tetragonal barium zirconium nitride BaZrN2 (No. 129), under 16 GPa
functional: HSE06 hybrid DFT
calculated band gap: 1.9 eV
measured: BaZrN2 (P4/nmm) at ambient pressure: band gap = 1.97 eV (polycrystal, optical absorption edge)

trigonal Al3N2P (No. 157)
functional: r2SCAN meta-GGA
remark: without LO-TO splitting
top optical phonon: 727 cm⁻¹

hexagonal intermetallic HfCuSn (No. 186), +2% uniaxial strain parallel to [1-100]
functional: r2SCAN meta-GGA
remark: without LO-TO splitting
top optical phonon: 206 cm⁻¹

In4NAs3 (R3m), -1.6% biaxial strain in the (0001) plane
functional: DFT (PBEsol)
calculated band gap: 0.0 eV

orthorhombic intermetallic V6Mo3Al2Zn (No. 71)
functional: r2SCAN+SOC
density of states within about 0.4 eV of the Fermi level: 0.983 states/eV per atom

tetragonal CuAl3P2Se2 (No. 115), (001) in-plane biaxial strain of +2%, no out-of-plane cell relaxation
functional: TASK
calculated smallest direct gap: 1.556 eV

rhombohedral indium nickel fluoride InNiF6 (No. 148), uniaxial [0001] strain of +3%, laterally clamped
functional: N12
density of states within about 0.2 eV of the Fermi level: 0.498 states/eV per atom
spin polarisation near the Fermi level: 100 %
largest spin moment on one atom: 0.795 μB

Pd2AlGa (P4/mmm)
functional: HSE12
density of states within about 0.2 eV of the Fermi level: 0.238 states/eV per atom
mean Fermi velocity: 12.33 10⁵ m/s
shear modulus (Hill average): 47.88 GPa
Young's modulus (Hill average): 131.0 GPa
elastic constant C11: 247.7 GPa
elastic constant C12: 99.20 GPa

Hf3TiN4 (I4/mmm)
functional: HSE06 hybrid DFT
density of states within about 0.2 eV of the Fermi level: 0.285 states/eV per atom

orthorhombic potassium silver oxide K3AgO2 (No. 72)
functional: vdW-DF-cx
calculated band gap: 1.9 eV

tetragonal silver copper aluminum telluride AgCuAl2Te4 (No. 82), (100) in-plane biaxial strain of +3%, no out-of-plane cell relaxation
functional: r2SCAN+rVV10+SOC
energy relative to the unstrained cell: 17.55 meV/atom
mean in-plane stress, positive in tension: 3.063 GPa

tetragonal intermetallic ZrTiAg (No. 107), +2% uniaxial strain parallel to [100]
functional: r2SCAN+D3(BJ)
calculated band gap: 0.0 eV

MgCuO2 (Cmme)
functional: HSE06 hybrid DFT
remark: without LO-TO splitting
top optical phonon: 554 cm⁻¹

MgMn2O3 (C2/m)
functional: optPBE-vdW
net moment: 0.0 μB per atom

tetragonal intermetallic Ca2Rh (No. 139)
functional: DFT (PBEsol)
volume: 26 Å³ per atom

rhombohedral intermetallic MnCo3 (No. 166)
functional: SevenNet-l3i5 (machine-learned potential)
volume: 10 Å³ per atom

Zr2InN (P63/mmc), +0.75% biaxial strain in the (0001) plane
functional: WC
density of states within about 0.2 eV of the Fermi level: 0.429 states/eV per atom

tetragonal intermetallic MgMn2Au3 (No. 123)
functional: r2SCAN meta-GGA
remark: not the ground state
volume: 17 Å³ per atom

Sb2Se2Te (R3m)
functional: HSE06+D3(BJ)
calculated smallest direct gap: 0.447 eV

rhombohedral silver aluminum sulfide AgAlS2 (No. 166), -1.2% uniaxial strain parallel to [1-100]
functional: MACE-MPA-0 (machine-learned potential)
volume: 20 Å³ per atom
measured: unstrained AgAlS2 (P3m1): volume = 18.14 Å³/atom (diffraction)

monoclinic intermetallic Nb5Pt (No. 12)
functional: HSE06 hybrid DFT
bulk modulus: 207 GPa

tetragonal ordered Sr0.25Ca0.75S (No. 123), -0.75% uniaxial strain parallel to [110]
functional: HSE06 hybrid DFT
remark: without LO-TO splitting
top optical phonon: 289 cm⁻¹

WTa2Mo6 (P-31m)
functional: HSE12s+SOC
density of states within about 0.2 eV of the Fermi level: 0.370 states/eV per atom

RuIrGeSi (P4mm)
functional: r2SCAN meta-GGA
resistivity times mean free path, ρλ (in the basal plane): 10.61 10⁻¹⁶ Ω m²
resistivity times mean free path, ρλ (along c): 9.844 10⁻¹⁶ Ω m²